Simulation summary

[DFT (PBE)] Na₂H₄NiSe₂O₁₀ (space group P-1, triclinic): lattice constant a = 5.585 Å, lattice constant b = 6.011 Å, lattice constant c = 7.326 Å, density = 3.332 g/cm³, mean distance to the nearest neighbour = 1.556 Å, shortest distance from Se to its first shell of neighbours = 1.652 Å; vs measured: a = 5.912, b = 7.182, c = 5.511 Å (structure determination, on the paper's own axes)